Computed values

[PBEsol] CdZn4Se5 in R3m: cell volume per atom = 23.5 Å³/atom
[rev-vdW-DF2] 3R-niobium disulfide, 2D form, 2 layers: near-Fermi-level density of states (DOS, window half-width ≈ 0.2 eV) = 0.874 states/eV per atom
[PBEsol] Cu2 Ni1, thin (111)-oriented layer, about 13 Å thick, with Pt for the outermost Cu: near-Fermi-level density of states (DOS, window half-width ≈ 0.2 eV) = 0.992 states/eV per atom, spin polarisation near the Fermi level = -55.16 %, largest local spin magnetic moment μ_spin = 0.737 Bohr magnetons
[PET-OMat-S (machine-learned potential)] α-Sr2VO4 in I4/mmm, (001) surface, 12.6 Å film: surface formation energy = 0.57 J/m^2
[PBEsol] Fe2CoNi in Cmcm: cell volume per atom = 10.9 Å³/atom
[RPBE] CuMgS2 in C2/m: near-Fermi-level density of states (DOS, window half-width ≈ 0.2 eV) = 0.429 states/eV per atom, ⟨v_F⟩ = 4.433 10⁵ m/s
[PBEsol] SnGeO4 in Cmmm, (010) surface, 13.1 Å film: mean NN distance = 1.936 angstrom, extent of the slab's atomic coordinates along the surface normal = 12.47 angstrom, shortest nearest-neighbor distance = 1.855 angstrom
[PBE+D3(BJ)] Sn1 Ta1 Te4 in P2/m, monoclinic: average interlayer spacing = 6.267 angstrom
[r²SCAN] Ba3HfPb2O9 in P4/mmm, neutral Pb vacancy, 30-atom cell (remark: doubtful): near-Fermi-level density of states (DOS, window half-width ≈ 0.4 eV) = 0.508 states/eV per atom
[r²SCAN] Fe1 Ni2 in I4/mmm, tetragonal, (100)-oriented surface, 6.3 Å film (remark: doubtful: it includes the strain energy of another functional's geometry): surface formation energy = 2.50 J/m^2
[PBEsol] silicon carbide in Pmma, orthorhombic, P_Si center (next to 4 C), 1 in 16: unit-cell edge length a = 2.969 angstrom, b-axis length = 3.098 angstrom, unit cell dimension c = 9.157 angstrom, average distance from the impurity site to the 4 nearest atoms = 1.822 angstrom, relative change in volume per atom = -0.833 %
[PBE] Heusler TiNi2Al: near-Fermi-level density of states (DOS, window half-width ≈ 0.4 eV) = 0.790 states/eV per atom
[PBE+D3(BJ)] Au1 K2 P1 in Cmcm, orthorhombic: cell volume per atom = 26.7 Å³/atom [experiment: volume = 27.90 Å³/atom (diffraction)]
[PBEsol] Ag3 Au3 Sn2 in P-6m2, hexagonal, Vac_Sn[0] center (site 2 of 2), 24-atom cell: mean outward relaxation of the nearest neighbours around the defect = -0.081 angstrom, largest host-atom relaxation distance = 0.129 angstrom
[PBEsol] Co2 Ni1 Si6 in Immm, orthorhombic: computed band-gap energy = 0.00 eV
[MACE-MPA-0 (machine-learned potential)] iridium: cell volume per atom = 14.3 Å³/atom [experiment: volume = 14.15 Å³/atom (diffraction)]